Crystal, Space group, System, Functional, Remark, Result, experiment
BaCaCdP2, #36, constrained to the BaCaZnP2 lattice, PBEsol+D3, -, m_e* 0.35 m_0, -
RbPrTe2, #166, -, r2SCAN, -, total magnetic moment per atom 0.50 Bohr magnetons per atom, -
Sr3ZrTi2O9, #164, constrained to the Ba3ZrTi2O9 lattice, GW (G0W0@HSE06), -, calculated E_gap 4.08 eV, -
Ti2TaSiGe5, #5, -, SCAN+rVV10, doubtful: it includes the strain energy of another functional's geometry, heat of formation -0.45 eV/atom, -
FeN, #139, -, BEEF-vdW, -, bulk modulus B_0 185 GPa, FeN (P63/mmc): bulk modulus 198 GPa (synchrotron powder XRD in a diamond anvil cell)
Ga2B2P3Sb, #160, -, LAK, -, hole effective mass m_h* harmonically averaged over directions 0.254 m_0, -
La2PdZnSb2O2, P-4m2, on the lattice of La2PdZnAs2O2, LAK, -, N(E) within ~0.2 eV of E_F 0.390 states/eV per atom, -
C20H17ClN2O4, #1, -, GW (G0W0@r²SCAN), -, calculated smallest direct gap 5.652 eV, -
MgSn3N, #221, -, LDA, -, calculated E_gap 0.00 eV, -
U2NiCdSn2, #187, -, r2SCAN, doubtful, heat of formation -0.12 eV/atom, -
CoAl3, #194, "+2.25% strain along [0001], no Poisson relaxation", PBEsol, -, calculated E_gap 0.00 eV, -
C2ClNO, #2, -, HSE06+D3, doubtful, hole effective mass m_h* harmonically averaged over directions 5.156 m_0, -
Cs2H2Te, #15, +2% (010) biaxial strain, HSE06, -, calculated smallest direct gap 3.659 eV; strain energy E_s 1.038 meV/atom; mean in-plane stress (negative in compression) 0.237 GPa, -
BaCu2SnGe, I4mm, -, r2SCAN, -, a-axis lattice constant 4.500 angstrom; cell length c 10.84 angstrom; mass density 6.896 g cm⁻³; average distance from each atom to its closest neighbor 2.714 angstrom; min. Ba–1NN distance 3.409 angstrom; maximum distance from Ba to its first-shell neighbors 3.966 angstrom, -
Ba2SrIn3Ge3H3, #146, constrained to the Ba2SrIn3Sn3H3 lattice, HSE06, -, absorption edge at α = 10 μm⁻¹ 1.279 eV; 589 nm reflectivity 45.47 %; n(589 nm) 4.694; optical extinction coefficient at a wavelength of 589 nm 1.419; n(193 nm) 0.804; optical extinction coefficient at a wavelength of 193 nm 1.706, -
C4H24Cl2N8NiO8S4, #2, -, r²SCAN+rVV10, -, total magnetic moment per atom 0.04 Bohr magnetons per atom, -